Computed values

Crystal  Space group  Case  Method  Remark  Result  experiment
Pt4Au  I4/m  -  r²SCAN  -  atomic volume 16 Å³/atom  -
BaSnF6  Fm-3m  -1.6% biaxial strain in the (001) plane  HSE06  -  calculated minimum direct band gap 8.282 eV; energy difference ΔE with respect to the unstrained lattice 4.701 meV/atom; average in-plane normal stress (+ tensile, − compressive) -2.098 GPa  -
CdAg intermetallic  R-3m  -  HISS  -  calculated band gap 0.0 eV  CdAg (Pm-3m): band gap = 0 eV (metallic, no gap)
strontium tin telluride SrSn5Te6  C2/m  -  PBEsol  -  lowest zone-center optical phonon frequency (negative if imaginary) 36.79 cm-1; directionally averaged lattice thermal conductivity κL at 300 K 1.790 W m-1 K-1; isotopically pure lattice thermal conductivity κ_pure at 300 K, averaged over x, y and z 1.799 W m-1 K-1  -
barium lanthanum cobalt oxide BaLaCoO4  I4mm  -  MACE-MPA-0 (machine-learned potential)  -  K0 87 GPa  -
VWAuPt intermetallic  Pmmm  on the lattice of VWRhPt  rev-vdW-DF2  -  mean density of states in a window of roughly ±0.2 eV centred on EF 0.979 states/eV per atom; Fermi velocity averaged over the Fermi surface 3.280 10⁵ m/s  -
lutetium bismuth oxide LuBiO4  C2/c  -  r²SCAN+D3(BJ)-ATM  -  electron effective mass 0.29 m₀  -
magnesium zinc oxide Mg3ZnO4  Pm-3m  -  WC  -  atomic volume 10 Å³/atom  -
Nb2N (diniobium nitride)  R-3m  -  PET-OMat-S (machine-learned potential)  -  formation energy -0.7 eV/atom  Nb2N (β, hexagonal, L'3 type, P63/mmc): formation enthalpy = -61.1 kcal/mol, or -0.883 eV/atom (298 K)
strontium aluminum germanide Sr2Al3Ge  Pmm2  -  HSE06  -  atomic volume 27 Å³/atom  -
VRuCo2 intermetallic  P4/mmm  -  optB88-vdW  without LO-TO splitting  highest optical phonon frequency at Γ 234 cm-1  -
AgGeP  R3m  on the lattice of AgSiP  SOGGA  -  lowest zone-center optical phonon frequency (negative if imaginary) 48.32 cm-1  -
Cd2STe  R-3m  -  r²SCAN  -  lowest zone-center optical phonon frequency (negative if imaginary) 36.64 cm-1  -
Sc2AsSe  R-3m  -  TM  -  formation energy -1.6 eV/atom  -
B19 MoRh  Pmma  +1.2% uniaxial strain along [010]  PBEsol  -  longest Rh–X distance (X = first-shell neighbor) 2.760 Å; average Poisson strain -0.264 %  -
barium mercury oxide BaHgO2  P63/mmc  -  r²SCAN  -  formation energy -1.8 eV/atom  -
MgRh2In intermetallic  Fm-3m  -  PET-OMAD-S (machine-learned potential)  -  atomic volume 15 Å³/atom  -
SnPb3STe3  R3m  +1% uniaxial strain along [0001]  PET-OMAD-S (machine-learned potential)  without LO-TO splitting  highest optical phonon frequency at Γ 181 cm-1  -
antifluorite magnesium silicide  -  -  r²SCAN  -  a-axis lattice constant 6.338 Å; volumetric mass density 2.001 g/cm³; avg. NN distance rNN 2.744 Å  a = 6.351 Å (β, cubic, precipitate phase in Al-Mg-Si alloys), density = 1.94 g/cm³ (cubic, 298 K)
MoAs2  C2/m  +1.5% uniaxial strain along [001]  HSE06  -  atomic volume 17 Å³/atom  unstrained MoAs2 (C2): volume = 16.77 Å³/atom (diffraction)
mercury indium lead chloride HgIn2PbCl4  C2/m  -  PBE0+SOC  -  calculated band gap 2.4 eV  -
yttrium palladium cadmium germanide YPdCdGe2  I-4m2  -  PBEsol  -  calculated band gap 0.0 eV  -
K2GeSnBi2  P3m1  -  HSE06  -  VRH shear modulus G 13.79 GPa; Young's modulus (Voigt–Reuss–Hill average) 34.41 GPa; elastic tensor component C11 48.31 GPa; elastic tensor component C12 15.97 GPa; elastic tensor component C13 11.84 GPa; elastic tensor component C33 33.21 GPa  -
sodium ruthenium chloride Na2RuCl6  R-3  on the lattice of Na2RuBr6  r²SCAN+rVV10  -  maximum local spin moment 1.453 μB  -